Simulation summary

Crystal; Space group; System; Functional; Remark; net spin moment [μB/atom]; measured
rhombohedral Co3RhRu3; R3m, rhombohedral; -; DFT-r2SCAN; -; 1.0; -
rhombohedral YGdP2; R-3m, rhombohedral; (0001) plane strained biaxially by -1.2%; DFT-PBEsol; -; 1.7; -
Co2GaGe; Fm-3m; +0.75% uniaxial strain along [111]; SCAN; -; 0.4; -
trigonal VW3S7Te; P3m1, trigonal; AFM, alternating (10-10) planes; HSE06+D3(BJ); -; 0.0; -
tetragonal NiCo; P4/nmm, tetragonal; -; DFT-HSE06; -; 1.3; NiCo (alloy, Fm-3m): saturation moment per atom = 1.235 μB (magnetic induction)
trigonal Mo2VS4Te2; P3m1, trigonal; at the lattice parameters of WMo2S4Te2; r2SCAN+D3(BJ); -; 0.1; -
rhombohedral MnO; R-3m, rhombohedral; (0001) plane strained biaxially by -2.4%; DFT-r2SCAN; -; 0.0; -
tetragonal AuCo4; I4/m, tetragonal; AFM, alternating (001) planes; DFT-PBEsol; -; 0.0; -
orthorhombic SnPtCoU2; Pmc21, orthorhombic; -; PBEsol+SOC; doubtful; 0.4; -
tetragonal In3Co2Mn; P4/mmm, tetragonal; -; rVV10; -; 0.7; -
Ti3Ag3Au; Cmmm; -; DFT-r2SCAN; -; 0.1; -
hexagonal FeScSb; P63mc, hexagonal; AFM, alternating (0001) planes; DFT-PBEsol; -; 0.0; -
γ-Ni; -; uniaxial [111] strain of -0.75%; vdW-DF-cx; -; 0.6; unstrained Ni (fcc, Fm-3m): saturation moment per atom = 0.61 μB (298 K)
tetragonal NiUP2; P4/nmm, tetragonal; -; PBEsol+SOC; -; 0.2; -
FeGaO4; I41md; +1.6% biaxial strain in the (001) plane; DFT-PBEsol; -; 0.0; -
Nd2MnReSn2; P-4m2; at 4.5 GPa; DFT-PBEsol; doubtful; 0.7; -